DFT results

Crystal  Space group  System  Theory  Remark  Result  expt.
tetragonal CaWO<sub>4</sub>  -  shear strain of +3.38% between the [110] and [001] directions  DFT-PBEsol  without LO-TO splitting  ω<sub>max</sub>(Γ) 906 cm-1  unstrained CaWO4 (scheelite, I41/a): highest zone-centre phonon = 912 cm⁻¹ (quoted from earlier observation)
MgZnIn<sub>4</sub>O<sub>8</sub>  F-43m, No. 216  -1.5% axial strain in the [111] direction  r²SCAN+rVV10  -  elastic strain energy 1.741 meV atom⁻¹; longitudinal stress in uniaxial tension (+) or compression (−) -2.915 GPa  -